Ti2NbCu6Al3 (P4/mmm, #123), biaxial ε_∥ = -1%, (001) plane / PET-OMat-S (machine-learned potential) / volume per atom 14 Å³ per atom
Pb2HgSnS4 (Pmm2) / SCAN / computed energy band gap 0.0 eV
Heusler Mn2VAl / RPA@PBEsol (remark: doubtful: it includes the strain energy of another functional's geometry) / formation energy -0.3 eV per atom
Hf2ZrVN4 (Pmmm), at 9 GPa / PBEsol (remark: doubtful: the cells may be in different spin or electronic states, so their differences needn't come from the stated change) / electronic DOS in a window of about ±0.2 eV centered on the Fermi energy 0.444 states/eV per atom / max. atomic spin moment m_s 0.780 μ_B
L12 FePd3 (Pm-3m), -2.4% uniaxial strain along [110] / PBEsol+SOC / electronic DOS in a window of about ±0.2 eV centered on the Fermi energy 0.904 states/eV per atom / max. atomic spin moment m_s 3.234 μ_B / largest single-atom μ_orb (magnitude) 0.075 μ_B [experimental value: unstrained FePd3 (AuCu3 type, Pm-3m): ordered moment = 2.73 μB (for Fe, literature value, atomic order possibly incomplete)]
MgGeAl2In2S8 (Cm, #8) / PBEsol / computed energy band gap 0.0 eV
monoclinic NbTe2, biaxial ε_∥ = -0.5%, (100) plane / r2SCAN / computed energy band gap 0.0 eV [experimental value: unstrained NbTe2 (C2/m): band gap = 0 eV (a metal, no gap)]
Mn3CoFe6Ni6 (I4mm, #107), under uniaxial strain of -1.5% in the [001] direction / r2SCAN (remark: doubtful) / strain energy per atom 1.346 meV/atom / axial stress under uniaxial loading (tensile positive) -2.265 GPa
Rh4AuMg3 (I41/amd, #141), P = 5 GPa / PBEsol / computed energy band gap 0.0 eV
CsVBr6 (F-43m, #216) / HSEsol / computed energy band gap 1.4 eV
TiSi3C4 (Amm2, #38) / r2SCAN / lattice parameter along the a axis 3.132 Å / length of lattice vector b 6.315 Å / c-axis length 8.920 Å / crystallographic density D_x 3.391 g/cc / nearest-neighbor distance averaged over all atoms 1.903 Å
C10H12N2O8S2 (P-1, #2), biaxial ε_∥ = -1%, (001) plane / HSE06+D3 / volume per atom 10 Å³ per atom [experimental value: unstrained C10H12N2O8S2 (P-1): volume = 10.53 Å³/atom (diffraction)]